palladium(II) selenide (PdSe) (P6$_{3}$/mmc, No. 194) by r2SCAN meta-GGA -> average volume per atom 18 A^3/atom; vs lab value: PdSe (P42/mbc): volume = 19.50 Å³/atom (153 K, diffraction)
RbTlSc$_{2}$Te$_{4}$ (P$\bar{6}$m2, No. 187) by DFT (PBEsol) -> average volume per atom 31 A^3/atom
La$_{2}$CoAg (P2$_{1}$/m, No. 11), -1.5% axial strain in the [010] direction by r2SCAN meta-GGA -> average volume per atom 25 A^3/atom
Hf$_{2}$TiVO$_{8}$ (Pmm2, No. 25) by SevenNet-l3i5 (machine-learned potential) -> average volume per atom 13 A^3/atom